First-principles data

compound, space group, system, theory, remark, highest optical phonon frequency at Γ [cm-1], measured
rock-salt barium sulphide, "Fm-3m, #225", [001] axis strained uniaxially by -2%, PBEsol, without LO-TO splitting, 175, unstrained BaS (Fm-3m): highest zone-centre phonon 150 cm⁻¹ (infrared reflection TO mode)
NiCoFe₂B₂, "Cm, #8", -, SevenNet-0 (machine-learned potential), without LO-TO splitting, 636, -
Al₂NP, "R3m, #160", [11-20] axis strained uniaxially by +0.5%, PBE+D3, without LO-TO splitting, 639, -
SnNi₂Mg₂, "P4/mbm, #127", -, SevenNet-0 (machine-learned potential), without LO-TO splitting, 263, -
Zr₃Sr₂BaO₉, "P4/mmm, #123", -, PBEsol, without LO-TO splitting, 785, -
Pb₂PtLi₆, "P-62m, #189", -, MACE-MPA-0 (machine-learned potential), without LO-TO splitting, 325, -
Ca₄PBiO, "I4mm, #107", lattice fixed to that of Ca₄AsBiO, PBE, without LO-TO splitting, 337, -
PtSrSb, "P-6m2, #187", "biaxial ε∥ = +1.5%, (0001) plane", PBE, without LO-TO splitting, 166, -
Ba2ZrTiO6, Fm-3m, -, PBEsol, without LO-TO splitting, 780, -
ZrNi₃Cs₂F₁₂, "R-3m, #166", -, PET-OMat-S (machine-learned potential), without LO-TO splitting, 579, -
Ga₃AlP₄, "P-43m, #215", -, LDA, without LO-TO splitting, 437, -
CoMoSi, "F-43m, #216", -, PBEsol, without LO-TO splitting, 331, -
SnRuPb₂O₆, "Pmm2, #25", -, MACE-MPA-0 (machine-learned potential), without LO-TO splitting, 688, -
WMo2, P-3m1, -0.5% biaxial strain in the (0001) plane, PET-MAD-S 1.6 (machine-learned potential), without LO-TO splitting, 200, -
ZrVC₂, "P4/mmm, #123", -, MACE-MPA-0 (machine-learned potential), without LO-TO splitting, 655, -
GeSe, -, sheet, PBE, without LO-TO splitting, 229, -